C16H6Cl2N4 [P21/c, monoclinic] by rVV10 -> calculated electronic band gap 1.44 eV
Ta4Os [I4/m] by GGA-PBEsol -> calculated electronic band gap 0.00 eV
KRbCl2F12 [R-3, rhombohedral], +2% biaxial strain in the (11-20) plane by vdW-DF2 -> calculated electronic band gap 3.36 eV
NbBiBa2O6 [C2/m, monoclinic] by r²SCAN -> calculated electronic band gap 2.27 eV [experiment: NbBiBa2O6 (double perovskite, R-3): band gap = 2.8 eV (film, 300 K, UV-vis-NIR absorption)]
Ti6Ta [I4/mmm, tetragonal] by r²SCAN -> calculated electronic band gap 0.00 eV
Tm2O2Se [P-3m1, trigonal] by HSE06 (remark: doubtful) -> calculated electronic band gap 1.78 eV
W3S2Se2Te2 [P3m1], -1% biaxial strain in the (0001) plane by TASK (remark: doubtful: the gap is so narrow that the bands may be crossed or inverted) -> calculated electronic band gap 0.02 eV
HfMoSi2C4 [P3m1] by r2SCAN+SOC -> calculated electronic band gap 0.00 eV
AlZn5Ag2 [Pbam, orthorhombic], +3% biaxial strain in the (010) plane by r2SCAN-L -> calculated electronic band gap 0.00 eV
Gd3SnO [Pm-3m] by HSE06 -> calculated electronic band gap 0.00 eV
Pb3GeSe4 [Pm, monoclinic], Pm order by HISS -> calculated electronic band gap 0.72 eV
Al2AuCuTe4 [I-4, tetragonal], at 2 GPa by PBE0 -> calculated electronic band gap 2.53 eV
Zn2Cd2Se3Te [C2, monoclinic] by GW (G₀W₀@r2SCAN) -> calculated electronic band gap 1.72 eV
Pb2SnTeO4Br2 [Amm2, orthorhombic], +1.2% biaxial strain in the (100) plane by HSE06 -> calculated electronic band gap 2.30 eV
ZnLaMg4 [Pmma, orthorhombic] by GGA-PBEsol -> calculated electronic band gap 0.00 eV
Ge4Si5C3 [P3m1, trigonal], +0.8% biaxial strain in the (0001) plane by HSE06 -> calculated electronic band gap 0.00 eV